Sr₄Ba₃O₇ in Immm, No. 71; hybrid DFT (HSE06); low-frequency dielectric constant 37.6
Pt₂CsS₃ in R3̄m, No. 166; DFT (r2SCAN); low-frequency dielectric constant 9.9
HfSiO4 in I41/amd; DFT-PBEsol; low-frequency dielectric constant 12.0; vs expt.: static permittivity 9.71 (powder, LCR meter at 1 MHz)
Pb₃Zn₃WO₁₄P₂ in P321, No. 150; r2SCANh; low-frequency dielectric constant 21.2
CaGe2O5 in P-1; DFT (r2SCAN); low-frequency dielectric constant 11.3; vs expt.: CaGe2O5 (phase not stated): static permittivity 10.9 (ceramic, at 10 GHz)
Ag2CuTaTe4 in P-42m; HSEsol; low-frequency dielectric constant 7.1
RhFeCa₃O₆ in R3̄c, No. 167; r2SCAN, with HSE06's ε∞; low-frequency dielectric constant 16.9
Ti₃GeO₈ in Amm2, No. 38; r2SCANh; low-frequency dielectric constant 73.2
beta-MoMgO₄; hybrid DFT (HSE06); low-frequency dielectric constant 7.2; vs expt.: static permittivity 7.07 (ceramic, microwave frequency)
yavapaiite-type BaGe(PO4)2 in C2/m; hybrid DFT (HSE06); low-frequency dielectric constant 9.1
ordered Ba₀.₂Sr₀.₈O in C2/m, No. 12; PBE0; low-frequency dielectric constant 21.8
Ag₃PSe₄ in Pmn2₁, No. 31; DFT (r2SCAN); low-frequency dielectric constant 11.3
MnLi₂SiS₄ in I4̄, No. 82; r2SCAN, with HSE06's ε∞; low-frequency dielectric constant 6.7
Zn₂Li₃SbO₆ in C2/m, No. 12; hybrid DFT (HSE06); low-frequency dielectric constant 21.3
BeMgGe₂As₄ in I4̄, No. 82; B3LYP; low-frequency dielectric constant 12.4
In₂Sc₄O₉ in P3̄c1, No. 165; DFT (r2SCAN); low-frequency dielectric constant 16.3